When rhombohedral NaNbO₃ (sodium niobate) [#160] (applied [1-100]–[11-20] shear of +6.75%) is calculated with DFT (PBEsol) (remark: doubtful: the cells may differ in a second way, such as a distortion that only some of them made, so their differences needn't come from the stated change), the mean electron mass is 0.48 m_e. We ran GFN1-xTB (tight binding) on monoclinic Pt₂SnTiS₈ [#12] ((001) plane strained biaxially by +3.6%) (remark: doubtful: it relaxed to a cell whose proportions differ from the given one's by over 8%) and found that its mean electron mass is 1.12 m_e. We ran DFT (PBE) on cubic calcium stannate (at 4 GPa) and found that its calculated smallest direct gap is 2.819 eV. When 10H-ZnS [P63mc] (at 3 GPa) is calculated with PET-MAD-S 1.6 (machine-learned potential), the volume is 18.9 Å³/atom. When ZnS (10-layer polytype, P63mc) at ambient pressure is measured, the volume is 19.76 Å³/atom (diffraction). When cubic GaNi₂Ru [#225] (at 4 GPa) is calculated with DFT (PBEsol), the net moment is 0.27 μB/atom. When ZnZrF6 [Fm-3m] (on the lattice of NiZrF6) is calculated with DFT (PBE), the shear modulus (Hill average) is 31.11 GPa, the Young's modulus (Hill average) is 83.75 GPa, the elastic constant C11 is 190.3 GPa, the elastic constant C12 is 40.85 GPa and the elastic constant C44 is 15.68 GPa. We ran optB88-vdW on hexagonal MnB₂ (manganese diboride) [#191] (remark: not the ground state) and found that its net moment is 0.60 μB/atom. When MnB2 (P6/mmm) is measured, the saturation moment per atom is 0.0833 μB (AlB2 type, bulk magnetic measurements). When monoclinic Li₅SbO₅ [#12] (uniaxial strain ∥ [001]: +3%) is calculated with HSE06@PBE, the calculated smallest direct gap is 4.994 eV.